Calculated properties

PBE gives In2BN3 [Cmc21, no. 36] a crystallographic density D_x of 6.690 g/cm3, a mean nearest-neighbour (NN) spacing of 1.793 Å, a unit cell dimension a of 9.826 Å, a unit cell dimension b of 5.643 Å, a unit-cell edge length c of 5.058 Å and a mean B-site bond distance (CN = 4) of 1.624 Å.
PBE gives InGa2As2Sb [P3m1] (+4.5% biaxial strain in the (0001) plane) (remark: doubtful) a mean density of states in a window of roughly ±0.2 eV centred on E_F of 0.039 states/eV per atom.
PBE gives Tl3TaSe4 [I-43m, no. 217] (remark: without LO-TO splitting) a highest Γ-point phonon frequency of 266 cm-1.
PBE predicts that Ca2TiVO6 [P4/mmm] (at 6 GPa) (remark: doubtful) has a magnetization M of 0.05 μB/atom.
PBE predicts that Bi2O2Se [I4/mmm, no. 139] has a calculated E_g (direct) of 1.319 eV.
LDA predicts that TaWGeSi3 [Amm2, no. 38] has a calculated band gap of 0.00 eV.
CHGNet 0.3.0 (machine-learned potential) gives B-Gd2O3 an atomic volume of 14.8 Å3/atom. Experiment gives Gd2O3 (Ia-3) a volume of 15.80 Å³/atom (293 K, diffraction).
PBEsol predicts that Al4Sb3As [P-43m, no. 215] has a conduction-band effective mass of 0.17 m_e.